Computed values

formula  space group  case  theory  remark  result  expt.
Hg3Zn2SeTe4  Imm2  -  PBE0  -  calculated widest gap in the density of states around E_F 0.992 eV; calculated highest occupied to lowest unoccupied eigenvalue gap 0.992 eV  -
chalcopyrite MgSnSb₂  -  point defect In_{Sn}, 1 out of 10  OFR2  -  calculated widest gap in the density of states around E_F 0.534 eV; calculated highest occupied to lowest unoccupied eigenvalue gap 0.000 eV  -
ordered Mg₀.₂₅Cd₀.₇₅Se₀.₅Te₀.₅  P3m1  point defect As_{Se} (site 1 of 4), 1 out of 12  HSE06  -  calculated widest gap in the density of states around E_F 1.356 eV; calculated highest occupied to lowest unoccupied eigenvalue gap 0.000 eV  -
CdSn₃O₄  P2₁/m  point defect N_{O} (site 1 of 4), 1 out of 16  r2SCAN+D3(BJ)  -  calculated widest gap in the density of states around E_F 0.406 eV; calculated highest occupied to lowest unoccupied eigenvalue gap 0.000 eV  -
Ca2MgO3  P-3m1  S substituting for O (next to 3 Ca and 3 Mg), 1 in 12  DD-r2SCANH  -  calculated widest gap in the density of states around E_F 6.640 eV; calculated highest occupied to lowest unoccupied eigenvalue gap 6.640 eV  -
NaBiF₆  R3̄  -  HSE06  doubtful  calculated widest gap in the density of states around E_F 5.370 eV  -
ordered Sr₀.₅Ca₀.₅SnO₃  Pmn2₁  point defect Sb_{Ca}, 1 out of 4  HSE06  -  calculated widest gap in the density of states around E_F 2.612 eV; calculated highest occupied to lowest unoccupied eigenvalue gap 0.000 eV  -
InSe2  -  sheet  HSEsol  -  calculated widest gap in the density of states around E_F 1.296 eV; calculated highest occupied to lowest unoccupied eigenvalue gap 1.296 eV  -
Ca3WO6  R-3  V substituting for W (site 1 of 2), 1 in 4  HSE06  -  calculated widest gap in the density of states around E_F 2.946 eV; calculated highest occupied to lowest unoccupied eigenvalue gap 0.821 eV; net spin magnetisation per cell 1 Bohr magnetons; largest on-site spin moment 0.165 Bohr magnetons  undoped Ca3WO6 (P21/c): band gap 3.6 eV (powder, diffuse reflectance)
Cd₅ZnS₅Te  P3m1  point defect V_{Cd}⁰ (site 5 of 5), periodic cell with 36 atoms  HSE06  doubtful  calculated widest gap in the density of states around E_F 0.595 eV; net spin magnetisation per cell 0.500 Bohr magnetons; largest on-site spin moment 0.109 Bohr magnetons  -
BaCa2MgSi2O8  P-3  Fe substituting for Si, 1 in 6  HSE06  doubtful  calculated widest gap in the density of states around E_F 2.273 eV  -
NaNb₃O₈  Pmmn  point defect Hf_{Nb} (4-fold site), 1 out of 12  HSE06  -  calculated widest gap in the density of states around E_F 2.251 eV; calculated highest occupied to lowest unoccupied eigenvalue gap 1.739 eV; net spin magnetisation per cell 1 Bohr magnetons; largest on-site spin moment 0.455 Bohr magnetons  -